First-principles data

Compound	Symmetry	System	Method	Remark	Result	observed
Ni3In2Bi2	C2/m	-	PBE	-	mean atomic volume 20.2 A^3/atom	-
TaW3GeSi7	Cm	-	r2SCAN+SOC	-	average DOS within approximately ±0.4 eV of the Fermi level 0.197 states/eV per atom	-
ZnTe(110) surface	F-43m	10.6 Å thick film	LDA	-	surface formation energy 0.44 J/m2	surface energy = 0.56 J/m² ((110) face, fracture energy, fracture experiments)
Na2LiNi3O6(001) surface	P-1	12.4 Å thick film	PET-OMat-S (machine-learned potential)	-	surface formation energy 0.58 J/m2	-
MnFe2Co	P4mm	(110) surface, 5.9 Å film	PBEsol	-	magnetic moment 2.16 Bohr magnetons per atom	-
PbSnO2	Imma	sheet, 2 layers	rev-vdW-DF2	-	electron affinity (EA) 3.00 eV	-
CdHg3I2Br6	Pmm2	-	PBE+D3(BJ)	-	heat of formation -0.70 eV atom⁻¹	-
h-MgO(10-10) surface	P63/mmc	18.3 Å thick film	PBEsol	-	valence band maximum below the vacuum level 5.29 eV	MgO (Fm-3m): ionisation energy = 6.7 eV (MIES)
NaSc2AgO4	C2/m	-	PBEsol	-	heat of formation -2.58 eV atom⁻¹	-
TiW4(100) surface	C2/m	12.8 Å thick film	MACE-MPA-0 (machine-learned potential)	-	surface formation energy 3.67 J/m2	-
BaCuInH6(110) surface	F-43m	8.1 Å thick film	PBE+D4	doubtful: it includes the strain energy of another functional's geometry	surface formation energy 0.78 J/m2	-
w-InN(11-20) surface	-	7.2 Å thick film	PBE	-	average nearest-neighbour interatomic distance 2.123 Å; vertical distance between the film's topmost and bottommost nuclei 5.464 Å; shortest interatomic contact 2.085 Å	-
Sb3GaSe4Te2	Cm	-	r2SCAN+D4	-	heat of formation -0.26 eV atom⁻¹	-
SnGeO4	P21/c	-	PBE	-	mean atomic volume 11.1 A^3/atom	-
FeB-type TiSi	Pnma	-	PBEsol	-	length of lattice vector a 6.455 Å; length of lattice vector b 3.621 Å; lattice parameter c 4.963 Å; D_calc 4.349 g/cm³; average nearest-neighbour interatomic distance 2.467 Å; shortest interatomic contact 2.391 Å	a = 6.55, b = 3.64, c = 4.99 Å (published cell of synthetic TiSi, on the paper's own axes), density = 4.34 g/cm³ (orthorhombic, printed as specific gravity)
galena (PbS)	-	(110) slab, 8.5 Å thick film	HSE06	-	electron affinity (EA) 3.06 eV	PbS (Fm-3m): electron affinity = 4.6 eV (300 K)
Zn6S5Se	P3m1	As_{S} center (site 4 of 5), 1-in-15 replacement	PBEsol	-	length of lattice vector a 3.821 Å; lattice parameter c 18.89 Å; average bond length at the dopant site (4 nearest neighbors) 2.383 Å; relative change in volume per atom 0.902 %	-
AlBr3	C2/m	-	PBE+D3(BJ)	-	mean layer spacing 6.243 Å	-
Al7SnTe2Se2S4	Cm	far pair	PBE+D3(BJ)	doubtful	binding energy E_b of the defect pair (negative for attraction) 0.093 eV	-
Al2InGa3P6	Cm	-	PBEsol	-	heat of formation -0.42 eV atom⁻¹	-
La2YAl3O9	P-3m1	-	AM05	doubtful: it includes the strain energy of another functional's geometry	alloy formation enthalpy from the Pm-3m parent compounds LaAlO3 and YAlO3 4.083 meV atom⁻¹	-
LiOH	P4/nmm	sheet, 1 layer	HSE06@PBE	-	valence band maximum below the vacuum level 6.56 eV	-
HfSn2S5Se	P3m1	Br_{Se} center, 1-in-4 replacement	LDA	-	calculated widest DOS gap near the Fermi level E_F 0.578 eV; calculated energy gap between occupied and unoccupied states 0.000 eV	-
Hg6ZnSeTe6	R3m	-	LDA	-	heat of formation -0.10 eV atom⁻¹	-